DFT results

Al2 In1 in I4/mmm
functional: PET-OMAD-S (machine-learned potential)
shear modulus (Hill average): 10.87 GPa
Young's modulus (Hill average): 30.65 GPa
elastic constant C11: 87.33 GPa
elastic constant C12: 42.65 GPa
elastic constant C13: 47.50 GPa
elastic constant C33: 65.72 GPa

Be3 Na2 S4 in P6̄m2
functional: GGA-PBEsol
shear modulus (Hill average): 19.11 GPa
Young's modulus (Hill average): 49.16 GPa
elastic constant C11: 123.4 GPa
elastic constant C12: 40.63 GPa
elastic constant C13: 9.83 GPa

h-tungsten trioxide in P6/mmm
functional: PET-OMAD-S (machine-learned potential)
shear modulus (Hill average): 111.2 GPa
Young's modulus (Hill average): 275.7 GPa
energy relative to the P-421m structure: 23.93 meV/atom
Poisson's ratio (Hill average): 0.240
longitudinal speed of sound in a polycrystal: 7.128 km/s
transverse speed of sound in a polycrystal: 4.169 km/s

zinc-blende scandium nitride
functional: WC
shear modulus (Hill average): 44.26 GPa
Young's modulus (Hill average): 120.8 GPa
energy relative to the rocksalt structure: 379.6 meV/atom
Poisson's ratio (Hill average): 0.365
longitudinal speed of sound in a polycrystal: 7.766 km/s

CsRbSnF6 in P3m1
functional: PET-MAD-S 1.6 (machine-learned potential)
shear modulus (Hill average): 14.27 GPa
Young's modulus (Hill average): 36.51 GPa
elastic constant C11: 48.79 GPa
elastic constant C12: 20.73 GPa
elastic constant C13: 16.37 GPa
elastic constant C33: 44.30 GPa

Fe2 Ni1 Pt1 in Cmmm
functional: EAM (force field)
shear modulus (Hill average): 49.34 GPa
Young's modulus (Hill average): 135.1 GPa
Poisson's ratio (Hill average): 0.369
longitudinal speed of sound in a polycrystal: 4.301 km/s
transverse speed of sound in a polycrystal: 1.959 km/s
elastic Debye temperature: 288.8 K

Ba2 O6 Ti1 Zr1 in P4/mmm
functional: GGA-PBE
shear modulus (Hill average): 98.75 GPa
Young's modulus (Hill average): 244.4 GPa
elastic constant C11: 290.9 GPa
elastic constant C12: 87.62 GPa
elastic constant C13: 89.48 GPa

C3 Ta1 V1 W1 in P3m1
functional: PET-OMAD-S (machine-learned potential)
shear modulus (Hill average): 153.9 GPa
Young's modulus (Hill average): 397.4 GPa
elastic constant C11: 515.0 GPa
elastic constant C12: 193.1 GPa
elastic constant C13: 246.4 GPa
elastic constant C33: 452.4 GPa

skutterudite iridium triphosphide
functional: GGA-PBEsol
shear modulus (Hill average): 118.1 GPa
Young's modulus (Hill average): 292.4 GPa
elastic constant C11: 347.2 GPa
elastic constant C12: 104.6 GPa
elastic constant C44: 116.1 GPa
Poisson's ratio (Hill average): 0.237

Sr2GaNbO6 in P4/mmm
functional: SevenNet-l3i5 (machine-learned potential)
shear modulus (Hill average): 86.07 GPa
Young's modulus (Hill average): 217.5 GPa
elastic constant C11: 307.8 GPa
elastic constant C12: 92.22 GPa
elastic constant C13: 92.63 GPa
elastic constant C33: 223.0 GPa

gallium phosphide (GaP) in P6₃mc, in the unit cell of InP
functional: PET-OMat-S (machine-learned potential)
shear modulus (Hill average): 33.87 GPa
Young's modulus (Hill average): 62.44 GPa
elastic constant C11: 64.50 GPa
elastic constant C12: -2.74 GPa
elastic constant C13: -7.77 GPa
elastic constant C33: 69.55 GPa
measured: unstrained GaP (F-43m): shear modulus = 55.3 GPa (isotropic average of measured elastic constants), Young's modulus = 140 GPa

Bi1 Cl6 Cs2 Cu1 in P4/mmm
functional: PET-MAD-S 1.6 (machine-learned potential)
shear modulus (Hill average): 12.64 GPa
Young's modulus (Hill average): 33.28 GPa
elastic constant C11: 58.17 GPa
elastic constant C12: 17.52 GPa
elastic constant C13: 20.87 GPa
elastic constant C33: 40.08 GPa